First-principles data

| formula | space group | case | functional | volume [Å³/atom] | measured |
|---|---|---|---|---|---|
| AlInN₂O₈ | C2, monoclinic | - | SevenNet-l3i5 (machine-learned potential) | 12.1 | - |
| Cd₃ZnS₃Se | P1, triclinic | P1 chemical order, 42% hetero-pairs | Stillinger-Weber (force field) | 24.2 | - |
| Sb (elemental antimony) | P4/mmm, tetragonal | - | SevenNet-0 (machine-learned potential) | 30.0 | Sb (R-3m): volume 30.20 Å³/atom (diffraction) |
| SnGe₃Te₄ | Pm, monoclinic | - | rev-vdW-DF2 | 29.1 | - |